When Na6 O1 S5 (P31m, trigonal) (biaxially strained by -1.5% in the (0001) plane) is calculated with r²SCAN, the volume is 20.5 Å³ per atom.

We ran PET-MAD-S 1.6 (machine-learned potential) on Bi1 C2 Ta1 (P3m1, trigonal) and found that its volume is 17.9 Å³ per atom.

When Pt3 S1 Se7 Sn1 (P3m1, trigonal) (biaxially strained by +1.6% in the (0001) plane) is calculated with PBE+D3(BJ), the volume is 21.0 Å³ per atom.

When Hf1 O4 Si1 (P-3m1, trigonal) is calculated with GGA-PBEsol, the volume is 22.3 Å³ per atom. When Hf1 O4 Si1 (I41/amd) is measured, the volume is 10.73 Å³/atom (diffraction).

When Na3Cl2Br (I4/mmm) (+3% biaxial strain in the (110) plane) is calculated with GGA-PBEsol, the volume is 24.4 Å³ per atom.

We ran rev-vdW-DF2 on Ge2 Lu1 (Cmmm, orthorhombic) (remark: doubtful: the cell isn't fully relaxed) and found that its volume is 20.3 Å³ per atom.

We ran PET-OMat-S (machine-learned potential) on Ti4HfCN4 (R3m) (-1.5% biaxial strain in the (0001) plane) and found that its volume is 10.0 Å³ per atom.

We ran revTPSS on ordered CdSe<sub>0.5</sub>Te<sub>0.5</sub> (P3m1, trigonal) and found that its volume is 32.1 Å³ per atom.

When Ag1 O1 S1 Y1 (I-4m2, tetragonal) (at p = 6 GPa) is calculated with GGA-PBE, the volume is 17.2 Å³ per atom.

When anatase TiO2 (I41/amd) is calculated with CHGNet 0.3.0 (machine-learned potential), the volume is 11.7 Å³ per atom. Experiment gives it a volume of 12.01 Å³/atom (diffraction).

We ran GGA-PBE on C3 Si1 Ta2 V2 (R3m, rhombohedral) and found that its volume is 11.5 Å³ per atom.

When Br1 Ca1 Cs1 I2 (Pmmm, orthorhombic) (biaxially strained by -1% in the (001) plane) is calculated with RPBE, the volume is 47.6 Å³ per atom.